First-principles data

compound, space group, system, functional, remark, result, lab value
VNi₅, "C2/m, no. 12", -, PET-OMat-S (machine-learned potential), without LO-TO splitting, highest optical phonon frequency at Γ 275 cm^-1, -
cesium trichlorocobaltate(II) (CsCoCl₃), "P6₃/mmc, no. 194", (0001)-plane biaxial strain: +2.25%, r²SCAN, -, maximum atom-resolved spin moment 2.615 μB; E_strain 3.280 meV atom⁻¹; direction-averaged in-plane stress σ_ip (positive for tension) 0.411 GPa, "unstrained CsCoCl3 (P63/mmc): ordered moment = 3.11 μB (single crystal, for Co, neutron diffraction)"